Relaxed structures from a DFT study of Au on In's site in InAs (F-43m); neutral

They can include metastable forms, forms that only their symmetry keeps from distorting, and reference structures, such as a clean host or a free molecule. Many lattices were held, and may come from another functional.

A supercell with the defect (32 As, 1 Au and 31 In atoms, net moment 2 μB), relaxed in r2SCAN:
64
Lattice="0 12.2627 0 -12.2627 0 0 0 0 12.2627" pbc="T T T"
In -6.132 0.002 -0.001
Au 0 0.001 0
In -9.222 3.042 0.014
In -6.132 6.133 -0.001
In -0.001 6.133 -0.001
In -3.041 9.223 0.013
As -10.796 1.468 1.467
As -4.591 1.532 1.53
As -7.669 4.595 1.531
As -1.531 4.592 1.53
As -10.732 7.673 1.53
As -4.594 7.671 1.531
As -7.672 10.734 1.53
As -1.467 10.796 1.467
In -9.222 0.015 3.041
In -12.249 3.042 3.04
In -0.014 9.223 3.04
In -3.041 12.25 3.04
In -6.13 3.064 3.062
In -9.2 6.134 3.062
In -3.063 6.131 3.062
In -6.133 9.202 3.062
As -7.67 1.534 4.593
As -1.531 1.532 4.59
As -10.731 4.595 4.593
As -4.598 4.599 4.597
As -7.666 7.667 4.597
As -1.532 7.671 4.593
As -10.733 10.734 4.591
As -4.594 10.733 4.593
In -6.132 0.002 6.13
In -0.001 0.002 6.131
In -9.201 3.064 6.132
In -3.063 3.064 6.129
In -6.132 6.133 6.13
In -0.001 6.133 6.131
In -9.2 9.202 6.129
In -3.063 9.202 6.132
As -10.732 1.532 7.672
As -4.594 1.533 7.669
As -7.666 4.599 7.664
As -1.532 4.595 7.668
As -10.731 7.671 7.669
As -4.598 7.667 7.664
As -7.67 10.733 7.668
As -1.531 10.733 7.671
In -3.042 0.015 9.221
In -0.015 3.042 9.222
In -6.134 3.064 9.199
In -9.201 6.131 9.199
In -3.064 6.134 9.199
In -12.249 9.223 9.221
In -6.13 9.202 9.199
In -9.222 12.25 9.221
As -7.672 1.532 10.731
As -10.733 4.592 10.732
As -4.594 4.595 10.73
As -7.67 7.671 10.73
As -1.531 7.673 10.731
As -4.591 10.733 10.732
As -1.468 1.468 10.795
As -10.796 10.797 10.795
In -3.041 3.042 12.248
In -9.222 9.223 12.249

A supercell with the defect (108 As, 1 Au and 107 In atoms, net moment 2 μB), relaxed in r2SCAN:
216
Lattice="0 18.3941 0 -18.3941 0 0 0 0 18.3941" pbc="T T T"
In -6.122 -0.001 0.001
In -15.339 3.055 0.003
In -9.196 3.064 -0.002
In -6.12 6.121 0.001
In -9.198 9.195 0.003
In -3.061 9.199 0
In -12.273 12.274 0.001
In -6.133 12.261 0.002
In -0.001 12.272 0.001
In -9.195 15.333 0
In -3.054 15.34 0.047
Au -0.038 18.356 0.038
As -16.917 1.477 1.423
As -10.731 1.532 1.531
As -4.58 1.52 1.535
As -13.796 4.598 1.53
As -7.66 4.594 1.532
As -1.527 4.592 1.527
As -16.862 7.663 1.531
As -10.732 7.662 1.532
As -4.595 7.662 1.531
As -13.8 10.734 1.532
As -7.667 10.727 1.534
As -1.534 10.734 1.534
As -16.874 13.814 1.534
As -10.732 13.799 1.531
As -4.608 13.786 1.541
As -13.802 16.867 1.527
As -7.66 16.86 1.534
As -1.486 16.908 1.486
In -15.371 0.007 3.024
In -18.387 3.024 3.024
In -9.195 0 3.061
In -12.267 3.063 3.061
In -6.12 3.057 3.058
In -15.331 6.127 3.061
In -9.197 6.127 3.063
In -3.062 6.125 3.062
In -12.267 9.197 3.063
In -6.133 9.192 3.065
In 0 9.199 3.061
In -15.337 12.274 3.058
In -9.201 12.261 3.066
In -3.072 12.259 3.073
In -12.269 15.332 3.062
In -6.135 15.322 3.073
In -0.047 15.34 3.054
In -3.054 18.347 3.054
As -13.815 1.528 4.578
As -7.66 1.531 4.594
As -1.535 1.52 4.58
As -16.866 4.579 4.579
As -10.732 4.595 4.596
As -4.595 4.595 4.595
As -13.799 7.662 4.596
As -7.666 7.659 4.599
As -1.531 7.662 4.595
As -16.863 10.734 4.594
As -10.735 10.728 4.599
As -4.603 10.722 4.603
As -13.8 13.799 4.595
As -7.672 13.791 4.604
As -1.541 13.786 4.608
As -16.874 16.86 4.58
As -10.732 16.863 4.595
As -4.608 16.853 4.608
In -12.273 -0.002 6.12
In -0.001 -0.001 6.122
In -15.332 3.062 6.125
In -9.195 3.062 6.126
In -3.058 3.058 6.12
In -12.264 6.13 6.128
In -6.13 6.127 6.13
In -0.001 6.121 6.12
In -15.332 9.199 6.126
In -9.199 9.195 6.131
In -3.066 9.192 6.133
In -12.267 12.264 6.13
In -6.134 12.26 6.134
In -0.002 12.261 6.133
In -15.337 15.336 6.12
In -9.201 15.329 6.133
In -3.072 15.321 6.135
In -6.133 18.392 6.133
As -16.863 1.531 7.661
As -10.733 1.531 7.657
As -4.594 1.531 7.66
As -13.797 4.597 7.66
As -7.663 4.594 7.663
As -1.532 4.594 7.66
As -16.863 7.661 7.657
As -10.732 7.662 7.664
As -4.599 7.659 7.666
As -13.8 10.731 7.663
As -7.667 10.727 7.667
As -1.534 10.727 7.667
As -16.863 13.8 7.66
As -10.735 13.796 7.666
As -4.603 13.791 7.672
As -13.801 16.863 7.66
As -7.667 16.86 7.667
As -1.534 16.86 7.66
In -15.33 0.002 9.196
In -3.061 0 9.195
In -18.392 3.064 9.196
In -12.262 3.065 9.193
In -6.126 3.062 9.195
In -15.329 6.132 9.193
In -9.196 6.129 9.196
In -3.063 6.127 9.197
In -12.265 9.199 9.196
In -6.131 9.195 9.199
In -0.003 9.196 9.199
In -15.332 12.268 9.195
In -9.199 12.263 9.199
In -3.066 12.261 9.202
In -12.267 15.331 9.197
In -6.133 15.329 9.202
In 0 15.333 9.195
In -9.198 18.391 9.199
As -13.794 1.534 10.726
As -7.657 1.531 10.733
As -1.53 1.532 10.731
As -16.86 4.6 10.726
As -10.728 4.597 10.728
As -4.596 4.595 10.732
As -13.797 7.666 10.728
As -7.664 7.662 10.732
As -1.532 7.662 10.732
As -16.863 10.737 10.733
As -10.732 10.73 10.732
As -4.599 10.728 10.735
As -13.799 13.798 10.732
As -7.666 13.796 10.735
As -1.531 13.799 10.732
As -16.862 16.864 10.731
As -10.732 16.862 10.732
As -4.595 16.863 10.732
In -18.386 0.008 12.271
In -12.264 0.004 12.264
In -6.12 -0.002 12.273
In -15.324 3.069 12.259
In -9.193 3.065 12.262
In -3.061 3.063 12.267
In -18.39 6.13 12.264
In -12.26 6.134 12.26
In -6.128 6.13 12.264
In -15.329 9.201 12.262
In -9.196 9.199 12.265
In -3.063 9.197 12.267
In -12.264 12.266 12.264
In -6.13 12.264 12.267
In -0.001 12.274 12.273
In -15.331 15.333 12.267
In -9.197 15.331 12.267
In -3.062 15.332 12.269
As -16.852 1.542 13.794
As -10.726 1.534 13.794
As -4.578 1.528 13.815
As -13.792 4.603 13.792
As -7.66 4.597 13.797
As -1.53 4.598 13.796
As -16.86 7.668 13.794
As -10.728 7.666 13.797
As -4.596 7.662 13.799
As -13.797 10.734 13.797
As -7.663 10.731 13.8
As -1.532 10.734 13.8
As -16.866 13.816 13.815
As -10.732 13.798 13.799
As -4.595 13.799 13.8
As -13.796 16.864 13.796
As -7.66 16.862 13.801
As -1.527 16.867 13.802
In -9.196 0.002 15.33
In -12.259 3.069 15.325
In -6.125 3.062 15.332
In -0.004 3.055 15.339
In -15.325 6.135 15.325
In -9.193 6.132 15.329
In -3.061 6.127 15.331
In -12.262 9.201 15.329
In -6.126 9.199 15.332
In 0.002 9.198 15.33
In -15.332 12.269 15.332
In -9.195 12.268 15.332
In -3.058 12.274 15.337
In -12.267 15.333 15.331
In -6.12 15.336 15.337
In -15.339 18.39 15.339
In -3.024 0.007 15.371
In -18.387 15.37 15.371
As -13.794 1.542 16.852
As -7.661 1.531 16.864
As -1.423 1.477 16.917
As -16.852 4.6 16.852
As -10.726 4.6 16.86
As -4.578 4.579 16.866
As -13.794 7.668 16.86
As -7.657 7.661 16.863
As -1.53 7.663 16.862
As -16.863 10.733 16.863
As -10.733 10.737 16.863
As -4.594 10.734 16.863
As -13.815 13.816 16.866
As -7.66 13.8 16.863
As -1.535 13.814 16.874
As -10.731 16.864 16.862
As -4.58 16.859 16.874
As -16.917 16.971 16.917
In -12.271 0.008 18.386
In -3.024 3.024 18.387
In -18.386 6.123 18.386
In -12.264 6.13 18.39
In -15.33 9.198 18.392
In -15.37 15.37 18.387

A supercell with the defect (32 As, 1 Au and 31 In atoms, net moment 2 μB), relaxed in HSE06 with r2SCAN's correction to the forces for the k-mesh:
64
Lattice="0 12.2189 0 -12.2189 0 0 0 0 12.2189" pbc="T T T"
In -6.108 0 0
In -9.182 3.036 0.007
In 0 6.111 0
In -3.036 9.182 0.018
Au -0.008 12.209 0.009
As -10.743 1.474 1.463
As -4.574 1.523 1.527
As -7.64 4.579 1.526
As -1.524 4.577 1.525
As -10.695 7.644 1.527
As -4.581 7.638 1.529
As -7.641 10.694 1.524
As -1.476 10.742 1.476
In -9.188 0.006 3.032
In -12.212 3.03 3.031
In -0.018 9.183 3.036
In -3.036 12.2 3.036
In -6.107 3.051 3.051
In -9.168 6.111 3.051
In -3.054 6.105 3.054
In -6.114 9.165 3.054
As -7.642 1.528 4.574
As -1.526 1.523 4.574
As -10.691 4.576 4.574
As -4.582 4.58 4.582
As -7.639 7.637 4.582
As -1.528 7.638 4.581
As -10.695 10.693 4.574
As -4.581 10.69 4.581
In -6.111 0.002 6.111
In 0 0 6.109
In -9.166 3.054 6.11
In -3.05 3.051 6.107
In -12.217 6.108 6.111
In -6.109 6.11 6.109
In -9.168 9.168 6.107
In -3.054 9.165 6.113
As -10.691 1.528 7.64
As -4.573 1.528 7.642
As -7.636 4.583 7.636
As -1.526 4.578 7.64
As -10.691 7.645 7.643
As -4.582 7.637 7.639
As -7.64 10.693 7.64
As -1.524 10.694 7.641
In -3.032 0.006 9.188
In -0.008 3.036 9.183
In -6.109 3.053 9.165
In -9.166 6.11 9.166
In -3.051 6.111 9.168
In -12.213 9.187 9.189
In -6.107 9.168 9.168
In -9.182 12.212 9.182
As -7.639 1.528 10.691
As -1.463 1.474 10.744
As -10.692 4.579 10.691
As -4.574 4.576 10.692
As -7.642 7.645 10.691
As -1.526 7.645 10.695
As -4.574 10.692 10.696
As -10.743 10.755 10.744
In -3.031 3.03 12.213
In -6.11 6.108 12.217
In -9.188 9.187 12.214

A supercell with the defect (32 As, 1 Au and 31 In atoms, net moment 2 μB), relaxed in PBEsol with r2SCAN's correction to the forces for the k-mesh:
64
Lattice="0 12.2452 0 -12.2452 0 0 0 0 12.2452" pbc="T T T"
In -9.222 3.023 0.032
In -6.122 6.123 0.001
In 0.001 6.122 0.002
In -3.029 9.216 0.011
In -6.123 12.243 0
As -1.442 10.802 1.442
As -10.798 1.447 1.472
As -4.583 1.531 1.526
As -7.659 4.586 1.526
As -1.526 4.581 1.526
As -10.711 7.661 1.529
As -4.58 7.665 1.523
As -7.664 10.719 1.526
In -9.206 0.023 3.042
In -12.222 3.039 3.041
In -0.011 9.217 3.029
In -3.028 12.234 3.029
In -6.123 3.059 3.059
In -9.183 6.122 3.063
In -3.054 6.124 3.054
In -6.121 9.191 3.054
As -7.655 1.535 4.592
As -1.526 1.533 4.584
As -10.711 4.59 4.592
As -4.588 4.597 4.586
As -7.647 7.658 4.588
As -1.523 7.665 4.58
As -10.713 10.719 4.584
As -4.58 10.722 4.58
In -6.122 -0.001 6.121
In 0.001 0.002 6.124
In -9.193 3.053 6.135
In -3.062 3.061 6.122
In -6.122 6.121 6.125
In -0.002 6.123 6.122
In -9.186 9.184 6.121
In -3.054 9.191 6.121
As -4.586 7.659 7.649
As -10.721 1.525 7.673
As -4.593 1.534 7.655
As -7.654 4.592 7.655
As -1.528 4.587 7.658
As -10.711 7.653 7.655
As -7.659 10.718 7.657
As -1.526 10.72 7.664
In -3.042 0.023 9.206
In -0.034 3.023 9.223
In -6.135 3.052 9.193
In -9.194 6.111 9.193
In -3.06 6.123 9.186
In -12.223 9.204 9.206
In -6.124 9.184 9.184
In -9.221 12.212 9.222
As -7.672 1.523 10.722
As -10.722 4.573 10.722
As -4.592 4.59 10.711
As -7.655 7.653 10.711
As -1.525 7.662 10.714
As -4.584 10.717 10.712
As -1.472 1.446 10.799
As -10.797 10.773 10.798
Au -12.231 0.011 12.233
In -3.042 3.039 12.222
In -9.206 9.203 12.223
